ordered Sn$_{0.5}$Ge$_{0.5}$ in P3m1 by SevenNet-0 (machine-learned potential) → volume per atom 30 Å3/atom
HgZnSSe in P4/mmm by r2SCAN → volume per atom 20 Å3/atom
PtGe in F$\bar{4}$3m by PET-OMAD-S (machine-learned potential) → volume per atom 21 Å3/atom [experiment: PtGe (Pnma): volume = 16.08 Å³/atom (diffraction)]
MnFePtPd in P4mm by MACE-MPA-0 (machine-learned potential) → volume per atom 15 Å3/atom
epsilon-FeSi-type NiSi, +3% uniaxial strain along [110] by PET-OMat-S (machine-learned potential) → volume per atom 11 Å3/atom [experiment: unstrained NiSi (Pnma): volume = 12.10 Å³/atom (diffraction)]
quartz (SiO$_{2}$) in P3$_{2}$21 by MACE-MPA-0+D3(BJ) (machine-learned potential) → volume per atom 13 Å3/atom [experiment: volume = 12.57 Å³/atom (diffraction)]
hexagonal Laves phase YOs$_{2}$, -3% biaxial strain in the (0001) plane by LDA → volume per atom 17 Å3/atom
tetragonal ZrO$_{2}$, -2% biaxial strain in the (110) plane by PBEsol → volume per atom 11 Å3/atom [experiment: unstrained ZrO2 (P42/nmc): volume = 11.16 Å³/atom (diffraction)]